Task: estimate the PW91 result for the barium strontium hafnium oxide Ba2SrHf3O9 in Cmmm, #65.
Answer: calculated band gap 3.67 eV

Task: estimate the HSE06@PBE result for NaZnHCl2 in Pmmm, #47 (at 10 GPa).
Answer: calculated band gap 3.49 eV

Q: What does PBE0@PBE give for a sheet of Mg2Br3F?
A: The calculated band gap is 4.43 eV.

Q: What does PBE give for Tl2Ba2CuO6 in Cmce?
A: The calculated band gap is 0.00 eV.

Q: What does revPBE give for the indium aluminum antimonide In3AlSb4 in R3m, #160 ((0001) biaxial strain, ε = +1.5%) (remark: doubtful: the gap is so narrow that the bands may be crossed or inverted)?
A: The calculated band gap is 0.14 eV.

Task: estimate the HSE06@PBE result for olivine Mg2SiO4.
Answer: calculated band gap 6.63 eV
When it is measured, the band gap is 8.7 eV (forsterite, 300 K, normal-incidence specular reflectance).

Task: estimate the PBE0 result for GaAl6P7 in Cm (-2% biaxial strain in the (010) plane).
Answer: calculated band gap 2.66 eV

Task: estimate the rev-vdW-DF2 result for the hafnium zirconium oxide HfZrO4 in Pc, #7 ((100) biaxial strain, ε = +1.5%).
Answer: calculated band gap 3.97 eV

Task: estimate the PBE result for a sheet of As4Se4BrClI2 (+1.5% uniaxial strain along a shortest lattice vector) (remark: doubtful: the k-points may have missed a band edge, or a crossing of bands).
Answer: calculated band gap 1.24 eV

Task: estimate the SCAN result for YSc3AlN5 in Cm (+1% biaxial strain in the (010) plane, other dimensions held).
Answer: calculated band gap 0.86 eV

Q: What does LDA give for SnGeO2 in P4/nmm, #129 ((001) biaxial strain, ε = -0.75%)?
A: The calculated band gap is 0.79 eV.

Task: estimate the r²SCAN result for the cadmium zinc hafnium oxide CdZnHf4O10 in Amm2, #38.
Answer: calculated band gap 4.14 eV

Q: What does HSE06 give for a sheet of Ge2SSe?
A: The calculated band gap is 1.39 eV.

Task: estimate the r²SCAN result for the Fe-Co-Ni compound Fe3CoNi8 in P2/m, #10 ((010) biaxial strain, ε = -1.5%).
Answer: calculated band gap 0.00 eV

Task: estimate the r²SCAN result for a freestanding sheet of lead bismuth selenide PbBi2Se4.
Answer: calculated band gap 1.23 eV

Task: estimate the HSE06@PBE result for GeHf3O8 in R3m, #160.
Answer: calculated band gap 6.09 eV

Task: estimate the PBEsol result for the scandium lead boride ScPb3B3 in R3m, #160 (at the lattice parameters of ScGa3B3).
Answer: calculated band gap 0.00 eV

Q: What does HSE06@PBE give for the tantalum niobium oxide TaNbO5 in P1, #1?
A: The calculated band gap is 4.70 eV.

Q: What does LDA give for Zr2NC in R-3m (on the lattice of Zr2NO)?
A: The calculated band gap is 0.00 eV.

Q: What does PBE0 give for ZrGeO4 in I-4m2, #119?
A: The calculated band gap is 5.54 eV.

Task: estimate the HSE06 result for Y2F3Cl3 in P-6m2.
Answer: calculated band gap 5.70 eV

Q: What does LDA give for the lithium indium oxide LiInO2 in P4/mmm, #123 (at 20 GPa)?
A: The calculated band gap is 0.00 eV.
When LiInO2 (I41/amd) is measured, the optical gap is 4.0 eV (from a Tauc plot, at an unstated temperature, by diffuse reflectance, on a powder).

Task: estimate the AM05 result for a freestanding sheet of niobium sulfide NbS2 (at the lattice parameters of NbSe2).
Answer: calculated band gap 0.00 eV

Task: estimate the GW (G0W0@PBEsol) result for CdZn2SeTe2 in P3m1, #156.
Answer: calculated band gap 0.79 eV

Task: estimate the HSE06 result for the copper tin oxide Cu3Sn4O12 in Im-3, #204.
Answer: calculated band gap 0.00 eV

Task: estimate the PBE+U result for the hafnium zirconium titanium oxide HfZr2TiO8 in Pm, #6.
Answer: calculated band gap 3.63 eV

Q: What does r²SCAN give for the tin oxide SnO2 in P6_222, #180?
A: The calculated band gap is 2.62 eV.
Experimentally, SnO2 (P42/mnm) has a band gap of 3.7 eV (n-type).

Q: What does PBE+D3(BJ) give for hexagonal close-packed Zn (at 6 GPa)?
A: The calculated band gap is 0.00 eV.
When Zn (P63/mmc) at ambient pressure is measured, the band gap is 0 eV (a metal, no gap).

Task: estimate the PBE result for Ge5Si3 in Cm, #8 (ε_[010] = -3%, uniaxial).
Answer: calculated band gap 0.00 eV

Q: What does PBE give for the barium copper oxide BaCu2O2 in I4_1/amd, #141?
A: The calculated band gap is 1.40 eV.

Task: estimate the PBE result for Nb2AsP in Cm, #8 ([100] axis strained by +2%, remaining dimensions unchanged).
Answer: calculated band gap 0.00 eV

Task: estimate the SCAN result for the palladium vanadium silicide PdVSi2 in Pmc2_1, #26.
Answer: calculated band gap 0.00 eV